{"compound": "Fe3Co3PdNi5", "space_group": "Pmm2", "system": "at 16 GPa", "method": "DFT-LDA", "net spin moment [μB per atom]": 1.3}
{"compound": "RuLaBa2O6", "space_group": "R-3, No. 148", "method": "GGA-PBEsol", "net spin moment [μB per atom]": 0.3}
{"compound": "Pt7Co", "space_group": "Fm-3m, No. 225", "system": "ferromagnetic (001) sheets with alternating magnetization", "method": "GGA-PBEsol", "remark": "doubtful", "net spin moment [μB per atom]": 0.0}
{"compound": "Ru8Mn4SbAs3", "space_group": "Pm-3m, No. 221", "system": "-0.75% uniaxial deformation along [001]", "method": "GGA-PBEsol", "net spin moment [μB per atom]": 1.0}
{"compound": "NiPd2Fe4Mn", "space_group": "P4/mmm, No. 123", "system": "+2.4% uniaxial deformation along [100]", "method": "GGA-PBEsol", "net spin moment [μB per atom]": 1.9}
{"compound": "Mn2SiGe", "space_group": "P21, No. 4", "method": "AM05", "net spin moment [μB per atom]": 0.5, "lab value": "MnSi0.5Ge0.5 (alloy, B20 cubic chiral, P213): saturation moment per atom 0.5 μB (high-field magnetization)"}
{"compound": "Ni3Ir", "space_group": "C2/m, No. 12", "method": "r²SCAN", "net spin moment [μB per atom]": 0.7}
{"compound": "GdTaO4", "space_group": "I41/a", "method": "HSE", "net spin moment [μB per atom]": 1.2, "lab value": "GdTaO4 (C2/c): saturation moment per atom 1.147 μB (powder, saturating magnetisation at 2 K and 9 T)"}
{"compound": "CoAl7MoRu2", "space_group": "Cm, No. 8", "method": "vdW-DF2", "net spin moment [μB per atom]": 0.1}
{"compound": "MnCo3", "space_group": "P-6m2, No. 187", "system": "in the unit cell of Co3Pt", "method": "GGA-PBEsol", "net spin moment [μB per atom]": 2.0, "lab value": "unstrained Co0.75Mn0.25 (alloy, Fm-3m): saturation moment per atom 0.5 μB (magnetisation)"}
{"compound": "RbMnSb", "space_group": "P4/nmm", "system": "on the lattice of RbMnBi", "method": "HSE", "net spin moment [μB per atom]": 0.0}
{"compound": "AuUSb2", "space_group": "P4/nmm, No. 129", "system": "+2% equibiaxial strain in (001)", "method": "HSE", "net spin moment [μB per atom]": 0.0, "lab value": "unstrained AuUSb2 (P4/nmm): saturation moment per atom 0.2 μB (1.9 K, spontaneous magnetization)"}
{"compound": "Ni3CoPtFe5", "space_group": "P4mm, No. 99", "method": "r²SCAN", "net spin moment [μB per atom]": 1.9}
{"compound": "RhFeReGe", "space_group": "F-43m, No. 216", "method": "PBEsol+SOC", "net spin moment [μB per atom]": 0.6}
{"compound": "H8Mn3P2O12", "space_group": "P21/c, No. 14", "method": "PBEsol+U", "remark": "not the ground state", "net spin moment [μB per atom]": 0.6}
{"compound": "MnAl", "space_group": "Pm-3m", "system": "spins up-up-down-down", "method": "HSE", "net spin moment [μB per atom]": 0.0}
{"compound": "RuCs2Cl2Br4", "space_group": "I4/mmm, No. 139", "method": "v2-sregTM", "net spin moment [μB per atom]": 0.2}
{"compound": "Au4V", "space_group": "C2/m, No. 12", "system": "+3% equibiaxial strain in (100)", "method": "rev-vdW-DF2", "net spin moment [μB per atom]": 0.0, "lab value": "unstrained Au4V (I4/m): saturation moment per atom 0.2 μB (approximate, one of several experimental values)"}
{"compound": "V2WO6", "space_group": "P42/mnm, No. 136", "system": "-0.75% uniaxial deformation along [100]", "method": "r²SCAN", "net spin moment [μB per atom]": 0.4}
{"compound": "CuCo3", "space_group": "Pmmn, No. 59", "method": "r²SCAN", "net spin moment [μB per atom]": 1.4}
{"compound": "PdFeB2", "space_group": "Imma, No. 74", "system": "ferromagnetic (110) sheets with alternating magnetization", "method": "GGA-PBEsol", "net spin moment [μB per atom]": 0.0}
{"compound": "AmO2", "space_group": "I41/amd", "method": "HSE", "net spin moment [μB per atom]": 1.7}
{"compound": "C4H16Cl4FeN2", "space_group": "P21/c, No. 14", "method": "PBEsol+SOC", "net spin moment [μB per atom]": 0.1}
{"compound": "Cu2Co5Ru", "space_group": "Immm, No. 71", "method": "r²SCAN", "net spin moment [μB per atom]": 1.3}
{"compound": "NiPbC2O6", "space_group": "R-3m, No. 166", "system": "at a pressure of 2.5 GPa", "method": "r²SCAN", "net spin moment [μB per atom]": 0.2}
{"compound": "VNb4C4", "space_group": "I4/m, No. 87", "system": "in the unit cell of Nb4ZrC4", "method": "r²SCAN", "net spin moment [μB per atom]": 0.2}
{"compound": "In5Al3Pd2Ce", "space_group": "Cm, No. 8", "system": "+3% (100) biaxial strain, out-of-plane dimension fixed", "method": "GGA-PBEsol", "net spin moment [μB per atom]": 0.1}
{"compound": "NiMn3Y2Si4", "space_group": "P-4m2, No. 115", "method": "MGGAC", "net spin moment [μB per atom]": 0.8}
{"compound": "GaNiCo2", "space_group": "P4/mmm, No. 123", "method": "DFT-LDA", "net spin moment [μB per atom]": 0.7}
{"compound": "Eu2Zn7Al", "space_group": "P-4m2", "system": "+2% uniaxial strain along [110]", "method": "HSE", "net spin moment [μB per atom]": 1.5}
{"compound": "RhCoMnHf", "space_group": "F-43m, No. 216", "system": "+1% uniaxial deformation along [001]", "method": "AM05", "net spin moment [μB per atom]": 1.2}
{"compound": "murdochite-type MnMg6O8", "method": "GGA-PBEsol", "net spin moment [μB per atom]": 0.2}